First-principles data

crystal & space group & system & theory & remark & result & experiment \\
\hline
Zr$_{3}$S$_{2}$Se$_{3}$Te & - & sheet & r2SCAN+SOC & - & computed largest energy gap near the Fermi level 0.315 eV; computed occupied-unoccupied gap 0.315 eV & - \\
BaMg$_{2}$As$_{2}$O$_{8}$ & R$\bar{3}$ & As-site Sn, 1 in 8 & HISS & - & computed largest energy gap near the Fermi level 5.481 eV; computed occupied-unoccupied gap 0.000 eV; total spin magnetic moment of the cell 1 μ_B; largest on-site spin moment 0.807 μ_B & - \\
Zn$_{4}$O$_{3}$S & I$\bar{4}$2m & S-site Se, 1 in 4 & DFT (PBEsol) & - & computed largest energy gap near the Fermi level 0.658 eV; computed occupied-unoccupied gap 0.658 eV & - \\
CuBC$_{4}$N$_{4}$ & P$\bar{4}$3m & C-site Bi, 1 in 16 & HSE06 hybrid DFT & doubtful: the result may have an error that comes from the set-up or the analysis & computed largest energy gap near the Fermi level 1.483 eV & - \\
ordered HfS$_{0.2}$Se$_{1.8}$ & P1 & Se-site P (site 7 of 9), 1 in 18 & HSE06+D3(BJ) & - & computed largest energy gap near the Fermi level 0.949 eV; computed occupied-unoccupied gap 0.000 eV & - \\
CuRhSiS$_{4}$ & Imma & - & HISS & - & computed largest energy gap near the Fermi level 2.116 eV; computed occupied-unoccupied gap 2.116 eV & - \\
AsP & - & neutral As-site vacancy in a sheet, 32-atom cell & HSE06 hybrid DFT & doubtful: a missing or small moment may come from starting with too little spin, or none & computed largest energy gap near the Fermi level 1.193 eV; computed occupied-unoccupied gap 0.000 eV & - \\
ZnIn2Se4 & I41/amd & Ga substituting for Zn, 1 in 4 & HSE06 hybrid DFT & - & computed largest energy gap near the Fermi level 0.537 eV; computed occupied-unoccupied gap 0.000 eV & undoped ZnIn2Se4 (thiogallate, I-4): band gap 1.74 eV (300 K, indirect, optical) \\
Ca$_{2}$CrTaO$_{6}$ & C2/m & Cr-site Ni, 1 in 4 & DD-r2SCANH & not the ground state & computed largest energy gap near the Fermi level 3.020 eV; computed occupied-unoccupied gap 0.214 eV; total spin magnetic moment of the cell 10 μ_B; largest on-site spin moment 2.529 μ_B & - \\
SnGeS2Se2 & P3m1 & neutral Se-on-Ge antisite, 24-atom cell & HSE12s & - & computed largest energy gap near the Fermi level 0.895 eV; computed occupied-unoccupied gap 0.895 eV & - \\
TiGeO$_{4}$ & Cm & - & PBEsol0 & - & computed largest energy gap near the Fermi level 4.948 eV; computed occupied-unoccupied gap 4.948 eV & - \\
SbTeI & C2/m & Te-site Br, 1 in 12 & r2SCAN+D4 & - & computed largest energy gap near the Fermi level 0.805 eV; computed occupied-unoccupied gap 0.000 eV & undoped SbTeI (phase not stated): optical gap 1.25 eV (along c, E parallel to c) \\
Ga$_{6}$As$_{5}$Sb & P3m1 & - & HSE06 hybrid DFT & - & computed largest energy gap near the Fermi level 0.468 eV; computed occupied-unoccupied gap 0.468 eV & - \\
Ba2LaNbO6 & C2/m & Sc substituting for Ba, 1 in 6 & r2SCAN+D3(BJ)-ATM & - & computed largest energy gap near the Fermi level 3.505 eV; computed occupied-unoccupied gap 0.000 eV & - \\
InSnVBr$_{6}$ & P312 & Br-site S, 1 in 18 & HSE06 hybrid DFT & doubtful & computed largest energy gap near the Fermi level 1.081 eV & - \\
cubic BAs & F$\bar{4}$3m & - & r2SCANh & - & computed largest energy gap near the Fermi level 1.868 eV; computed occupied-unoccupied gap 1.868 eV & band gap 1.82 eV (zincblende) \\
perovskite YGaO3 & Pnma & Ge substituting for O (4-fold site), 1 in 24 & r2SCAN meta-GGA & - & computed largest energy gap near the Fermi level 1.890 eV; computed occupied-unoccupied gap 1.890 eV & - \\
NaBeP & P6$_{3}$/mmc & neutral Na-on-Be antisite, 54-atom cell & HSE06 hybrid DFT & - & computed largest energy gap near the Fermi level 1.181 eV; computed occupied-unoccupied gap 0.000 eV; total spin magnetic moment of the cell 1 μ_B; largest on-site spin moment 0.118 μ_B & - \\
SrCaNI & P6$_{3}$mc & I-site Te, 1 in 8 & vdW-DF2 & doubtful: the moment doesn't fit the electron count, so bands are partly filled on this k-mesh & computed largest energy gap near the Fermi level 2.074 eV; computed occupied-unoccupied gap 0.000 eV & - \\
ordered In$_{0.8}$Al$_{0.2}$P$_{0.4}$As$_{0.6}$ & P1 & In-site Hg (site 2 of 4), 1 in 12 & r2SCAN meta-GGA & - & computed largest energy gap near the Fermi level 0.773 eV; computed occupied-unoccupied gap 0.000 eV & - \\
HgGe$_{2}$S$_{2}$ & R$\bar{3}$m & S-site P, 1 in 14 & HSE06 hybrid DFT & - & computed largest energy gap near the Fermi level 0.374 eV; computed occupied-unoccupied gap 0.000 eV & - \\
ordered ZnS$_{0.5}$Se$_{0.5}$ & Pm & S-site F (site 3 of 3), 1 in 6 & rev-vdW-DF2 & - & computed largest energy gap near the Fermi level 0.529 eV; computed occupied-unoccupied gap 0.000 eV & - \\
Mg$_{3}$N$_{2}$ & P6$_{3}$/mmc & N-site O (6-fold site), 1 in 28 & HSE06 hybrid DFT & - & computed largest energy gap near the Fermi level 2.192 eV; computed occupied-unoccupied gap 0.000 eV & undoped Mg3N2 (Ia-3): band gap 2.8 eV \\
GaAl$_{6}$P$_{4}$As$_{3}$ & R3m & - & r2SCAN+D3(BJ) & - & computed largest energy gap near the Fermi level 1.722 eV; computed occupied-unoccupied gap 1.722 eV & - \\
HfZr$_{2}$SnS$_{8}$ & P3m1 & S-site Br (site 1 of 8), 1 in 24 & rVV10 & doubtful: the moment doesn't fit the electron count, so bands are partly filled on this k-mesh & computed largest energy gap near the Fermi level 0.585 eV; computed occupied-unoccupied gap 0.000 eV & - \\
BaSi$_{2}$ & Pnma & - & M06-SX & - & computed largest energy gap near the Fermi level 1.303 eV; computed occupied-unoccupied gap 1.303 eV & band gap 1.3 eV (orthorhombic, BaSi2 type, 300 K, indirect; one of two listed values) \\
MgB7 & Imma & - & r2SCAN meta-GGA & - & computed largest energy gap near the Fermi level 1.691 eV; computed occupied-unoccupied gap 1.691 eV & band gap 1.9 eV (single crystal, UV-vis spectroscopy) \\
RbFeS$_{2}$ & C2/m & S-site Te (2-fold site), 1 in 20 & r2SCAN meta-GGA & - & computed largest energy gap near the Fermi level 1.244 eV; computed occupied-unoccupied gap 1.244 eV & - \\
LiLuTe$_{2}$ & P$\bar{3}$m1 & - & HSE06 hybrid DFT & - & computed largest energy gap near the Fermi level 1.694 eV; computed occupied-unoccupied gap 1.694 eV & - \\
AlPS2Se2 & P222 & - & HSE06+D3(BJ) & - & computed largest energy gap near the Fermi level 2.505 eV; computed occupied-unoccupied gap 2.505 eV & - \\
SnSb$_{2}$Te$_{4}$ & R$\bar{3}$m & Sb-site Cd, 1 in 8 & HSE06 hybrid DFT & - & computed largest energy gap near the Fermi level 0.674 eV; computed occupied-unoccupied gap 0.000 eV & - \\
BaPbHf$_{2}$O$_{6}$ & Amm2 & - & Hartree-Fock & - & computed largest energy gap near the Fermi level 11.94 eV; computed occupied-unoccupied gap 11.94 eV & - \\